Crystal; Symmetry; System; measured; Theory; Volume [Å³/atom]
SrScPt₂Ga₂; P3̄m1; -; -; optB88-vdW; 21
Sr3FeCu2O6; C2/m; -; -; HSE06 hybrid DFT; 13
SrPtSn; P4/nmm; -; SrPtSn (Pnma): volume = 23.97 Å³/atom (diffraction); DFT-LDA; 25
W₂IrNi; Pmm2; -; -; r2SCAN+rVV10; 14
Cu2SnS3; Imm2; at 12 GPa; Cu2SnS3 (Cc) at ambient pressure: volume = 20.06 Å³/atom (293 K, diffraction); DFT-LDA; 17
ScTi₂Fe₃; P4/mmm; -; -; DFT (PBEsol); 13
MoRuNi₂; C2/m; -; -; r2SCAN meta-GGA; 12
HfIr₂In; I4/mmm; -; -; PET-OMAD-S (machine-learned potential); 17
Ga₅BP₆; Pmm2; -; -; DFT (PBEsol); 18
Al₅N₂P₂As; R3m; ε_[11̄00] = -3%, uniaxial; -; DFT (PBEsol); 16
Ti₂Sn; P6₃/mmc; biaxially strained by -3% in the (0001) plane; unstrained Ti2Sn (P63/mmc): volume = 17.81 Å³/atom (diffraction); r2SCAN meta-GGA; 17
magnesium telluride; P4₂/mnm; -; MgTe (P63mc): volume = 33.00 Å³/atom (diffraction); DFT (PBEsol); 35
InB₄NAs₄; R3m; biaxially strained by -2.4% in the (101̄0) plane; -; MACE-MPA-0 (machine-learned potential); 14
TaWRu₄Pt₂; I4/mmm; -; -; DFT (PBEsol); 14
Mg3ZnCd; Imm2; at 1.5 GPa; -; PET-OMat-S (machine-learned potential); 21
K₂Li₄BiSb; Pmm2; -; -; PET-MAD-S 1.6 (machine-learned potential); 28
Mg₃BeSeTe₃; Pmm2; -; -; HSE06 hybrid DFT; 29
LiPtIn₂; Fm3̄m; -; -; HSE06 hybrid DFT; 17
Hf₂SnSb₃; P4̄m2; -; -; HSE03; 24
Ga₂BiSbO₈; Cmmm; -; -; DFT (PBEsol); 11
TiVW2; P4/mmm; -; -; SevenNet-l3i5 (machine-learned potential); 15
SnCu; P6/mmm; -; SnCu (P63/mmc): volume = 19.33 Å³/atom (diffraction); DFT (PBEsol); 19
InGaAlBN₄; I4̄; -; -; SCAN; 10
Sr₂Cr₃As₂O₂; I4̄m2; biaxially strained by -2% in the (001) plane; -; HSE06 hybrid DFT; 17